Calculated properties

Formula; Space group; Case; Theory; Remark; Result; experimental value
TaNb2Ru8Co; Cm; -; MACE-MPA-0 (machine-learned potential); -; lowest optical phonon frequency at Γ (imaginary shown as negative) 58.76 cm^-1; -
Sn7C7Si2; P3m1; -; SevenNet-l3i5 (machine-learned potential); doubtful: it relaxed to a cell whose proportions differ from the given one's by over 8%; ΔE_f 0.96 eV atom⁻¹; -
SrTiNiAs2; I-4m2; cell parameters taken from SrVNiAs2; HISS; doubtful; calculated minimum direct band gap 0.740 eV; -
Pt2NiZn; I4/mmm; AFM stacking of FM (110) layers; OFR2; -; "density of states within about 0.4 eV of the Fermi energy 0.792 states/eV per atom; largest local magnetic moment (spin contribution) 0.813 μ_B"; -
Zn4Hg3Se3Te4; R3m; +1% biaxial strain in the (0001) plane; Stillinger-Weber (force field); -; V/N 28.0 Å³ per atom; -
Cu2CaSiS3Se; Cm; -; revTPSS; doubtful: it includes the strain energy of another functional's geometry; ΔE_f -0.78 eV atom⁻¹; -
C2ClNO; P-1; -; SevenNet-0+D3(BJ) (machine-learned potential); doubtful: it relaxed to a cell whose proportions differ from the given one's by over 8%; V/N 14.9 Å³ per atom; -
Li3TaO4; Pm; -; SCAN+rVV10; doubtful: the cell isn't fully relaxed; V/N 11.6 Å³ per atom; Li3TaO4 (C2/c): volume = 9.43 Å³/atom (293 K, diffraction)
Ga5Sn3; P4/mmm; -; PET-OMAD-S (machine-learned potential); -; ΔE_f 0.04 eV atom⁻¹; -
Heusler MnPd2In; -; (001)-plane biaxial strain: +3%, cell clamped out of plane; LDA (VWN); -; "density of states within about 0.2 eV of the Fermi energy 0.516 states/eV per atom; average band velocity magnitude at E_F 6.592 10⁵ m/s; near-E_F spin polarization -24.13 %; largest local magnetic moment (spin contribution) 3.925 μ_B"; unstrained MnPd2In (Fm-3m): ordered moment = 4.3 μB (powder, for Mn, neutron diffraction)
NaAlAsH; P63mc; -; GGA-PBEsol; -; calculated band gap E_g 1.92 eV; -
BaAg2SnSe3Te; P1; -; MS-B86bl; -; calculated band gap E_g 0.51 eV; -